DFT results

evGW0@r²SCAN run on Al5C3N [P6_3mc, No. 186], +1.5% (10-10) biaxial strain finished: theoretical smallest direct gap = 2.543 eV
HSE06 hybrid DFT run on CuAu-ordered In0.5Ga0.5P finished: theoretical smallest direct gap = 1.801 eV [experimental value: In0.5Ga0.5P (alloy, F-43m): band gap = 1.9 eV (295 K)]
HSE06 hybrid DFT run on Hg2InAlI4 [P1], +2.25% biaxial strain in the (001) plane finished: theoretical smallest direct gap = 2.921 eV
HISS run on MgCdSi2P4 [I-4], -1.2% biaxial strain in the (001) plane finished: theoretical smallest direct gap = 2.514 eV, energy relative to the unstrained cell = 2.095 meV/atom, mean in-plane stress, positive in tension = -1.365 GPa
HSE06 hybrid DFT run on CN [Pnnm, No. 58], -4.5% (010) biaxial strain, out-of-plane dimension fixed finished: theoretical smallest direct gap = 6.801 eV, energy relative to the unstrained cell = 97.88 meV/atom, mean in-plane stress, positive in tension = -62.99 GPa
HSE06 hybrid DFT run on BaAg2P4 (barium silver phosphide) [Fddd, No. 70] finished: theoretical smallest direct gap = 0.967 eV
r²SCAN+SOC run on HfTa2WO10 (hafnium tantalum tungsten oxide) [P4mm, No. 99], sheared by +1.8% between the [110] and [001] axes finished: theoretical smallest direct gap = 2.148 eV
HSEsol run on ordered In0.25Al0.75N [P3m1, No. 156], +2.4% (0001) biaxial strain, out-of-plane dimension fixed finished: theoretical smallest direct gap = 2.539 eV
mBEEF run on Sr2Se3 [I41md], at 4 GPa finished: theoretical smallest direct gap = 0.855 eV
B1WC run on Ga2O3 [R-3], at 9 GPa finished: theoretical smallest direct gap = 4.945 eV [experimental value: Ga2O3 (β, C2/m) at ambient pressure: smallest direct gap = 4.9 eV (ARPES)]
r²SCAN+D3(BJ) run on ordered In0.5Ga0.5S [P2_1/m, No. 11], +1.6% (010) biaxial strain finished: theoretical smallest direct gap = 1.590 eV
GW (G₀W₀@r²SCAN) run on CaMg2Se3 (calcium magnesium selenide) [Immm, No. 71], lattice fixed to that of CaMg2S3 finished: theoretical smallest direct gap = 4.408 eV
TPSS run on CdHgZn4S6 (cadmium mercury zinc sulfide) [P3m1, No. 156] finished: theoretical smallest direct gap = 0.963 eV
GGA-PBEsol run on KSrRhH6 (potassium strontium rhodium hydride) [F-43m, No. 216], +2% (110) biaxial strain finished: theoretical smallest direct gap = 2.927 eV
GW (G₀W₀@HSE06) run on LaAlH6 (lanthanum aluminum hydride) [Fm-3m, No. 225] finished: theoretical smallest direct gap = 5.211 eV
GW (G₀W₀@HSE06) run on ordered Mg0.25Zn0.75O [I-42m, No. 121], [100] axis strained by +1%, remaining dimensions unchanged finished: theoretical smallest direct gap = 3.764 eV [experimental value: Mg0.25Zn0.75O (alloy, wurtzite, P63mc): band gap = 3.8 eV (film, 300 K, optical absorption)]